Simulation summary

r²SCAN+rVV10 gives K2B3ON3 in P321, no. 150 a net magnetic moment μ of 0.00 μ_B/atom.
DFT-r2SCAN predicts that HfSi2 in Fddd has a net magnetic moment μ of 0.00 μ_B/atom.
DFT-r2SCAN predicts that PtSrP (10-1) in P2_1/c, no. 14 has a surface energy γ of 0.72 J/m2.
DFT-r2SCAN gives Re2Si in I4/mmm, no. 139 an enthalpy of formation of -0.22 eV/atom.
Quantum ESPRESSO (PBE) gives a 10 µm zinc-blende BN layer doped at 1×10¹⁶ cm⁻³ a VBD of 2940 V, an E(αn = 10⁴ cm⁻¹) of 7.22 MV/cm, an electron drift velocity at the breakdown field of 1.57 10⁷ cm/s and an Eth for impact ionization by holes of 6.37 eV.
DFT-r2SCAN predicts that TiCuLiF6 in P312, no. 149 has an enthalpy of formation of -3.02 eV/atom.
VASP (PBEsol with hybrid band edges) predicts that 4H-SiC with gallium doping of 10^20.6 cm⁻³ for a growth temperature of 1525 °C and an anion share of 0.8 has a log₁₀(p/cm⁻³) of 15.52 and a μ − μ_sat of 1.47 eV.
DFT-PBE gives Ru3LaSi2 (11-21) in P6/mmm, no. 191 a surface energy γ of 1.61 J/m2.
DFT-r2SCAN gives Ba2LaNbO7 in Fmm2, no. 42 (spin-restricted) a cell volume per atom of 15.5 Å³ per atom.
Our DFT code and PySCF (periodic CASCI) gives K2SiF6:Mn⁴⁺ at 7 GPa a ⁴T_2 absorption energy of 2.582 eV, a Stokes shift of the ⁴T_2 band of 0.404 eV and an emission energy of 1.811 eV.
r²SCAN+rVV10 predicts that Pd2ScY (110) in Fm-3m, no. 225 has a surface energy γ of 1.32 J/m2.
r²SCAN+U gives Cs3MnCrO8 in R3m a net magnetic moment μ of 0.00 μ_B/atom.
VASP (PBEsol) gives Ga-doped Si (10^20.63 cm⁻³) grown at 900 °C a log₁₀(p/cm⁻³) of 20.63, a log₁₀ solid solubility (cm⁻³) of 19.88 and a μ − μ_sat of 0.323 eV.
DFT-r2SCAN gives β-gallium oxyhydroxide an ionisation energy of a hydrogen-like donor of 38.82 meV, an effective Bohr radius of a hydrogenic donor of 15.6 Å and an effective static dielectric constant seen by a point charge of 11.8.
DFT-r2SCAN gives VTa2B6 in P6/mmm, no. 191 an enthalpy of formation of -0.72 eV/atom.
DFT-PBE gives HgZr in P4/mmm, no. 123 a cell volume per atom of 21.5 Å³ per atom. Experiment gives it a volume of 20.65 Å³/atom (diffraction).